Simulation summary

Q: What does SevenNet-l3i5 (machine-learned potential) give for Pd3Nb2O8 in P-1 (on the lattice of Cu3Nb2O8) (remark: without LO-TO splitting)?
A: The top optical phonon is 778 cm⁻¹.

Task: estimate the r2SCAN+D3(BJ) result for trigonal Zr2SSeTe2 in P3m1 (at 0.5 GPa) (remark: without LO-TO splitting).
Answer: top optical phonon 292 cm⁻¹

Q: What does r2SCAN meta-GGA give for CN in Pnnm (remark: without LO-TO splitting)?
A: The top optical phonon is 1351 cm⁻¹.
In experiments on CN (Pbca), the highest zone-centre phonon is 2340 cm⁻¹ (20 K, Raman spectroscopy).

Task: estimate the SOGGA result for tetragonal Ni3Sn in I4/mmm (-3% biaxial strain in the (110) plane) (remark: without LO-TO splitting).
Answer: top optical phonon 283 cm⁻¹